Computed values

CdCs2GeTe4(011) slab [Fddd] by r2SCAN+rVV10 → surface energy 0.2 J/m^2
Os6Sc6Ge3SiB2 [P-6] by Meep, on r2SCAN → wire-grid polarizer extinction ratio at 365 nm 50.2 dB, transmission of the wire grid at 365 nm 60 %
Pt2PdP6 [Pbca] by r2SCAN+rVV10 → volume per atom 16 A^3/atom
sodium disilicate (Na2Si2O5) [P21/c] by r2SCAN meta-GGA → volume per atom 13 A^3/atom; vs experiment: volume = 12.80 Å³/atom (diffraction)
ZnRh8Si3(210) slab [Pm] by r2SCAN meta-GGA → surface energy 1.9 J/m^2
Mg7Ge2Bi2 [P-4m2], temperature: 300 by Boltzmann equation in PET-MAD, on a structure that the potential relaxed and DFT didn't → coherence fraction κC/κL at 300 K (MLIP, BTE) 20.01 %, fraction of the scattering of heat-carrying phonons arising from four-phonon (4ph) processes at 300 K in a Boltzmann transport calculation with a machine learning interatomic potential (MLIP) 5.0 %, phonon mean free path at which the normalized cumulative κL reaches 0.5 (BTE with an MLFF, T = 300 K) 60.1 nm, κL along a at 300 K (MLIP, BTE) 1.60 W m⁻¹ K⁻¹, lattice thermal conductivity κb at 300 K from BTE calculations with an ML potential 1.60 W m⁻¹ K⁻¹, lattice thermal conductivity along the c axis at 300 K (BTE, MLIP) 1.09 W m⁻¹ K⁻¹
TbFeO3 [R3c] by r2SCAN+U (remark: 4f moments left out) → largest local moment 3.91 Bohr magnetons, magnetization 0.00 T, energy change from FM to the most stable non-FM ordering -215 meV per magnetic atom; vs experiment: TbFeO3 (Pnma): ordered moment = 8.6 μB (for Tb, 1.5 K), saturation magnetisation = 0.013697 T (weak ferromagnetism of canted antiferromagnet)
AlLa3O5 [P4/mmm] by r2SCAN, from the optical spectrum → Drude plasma frequency 3.50 eV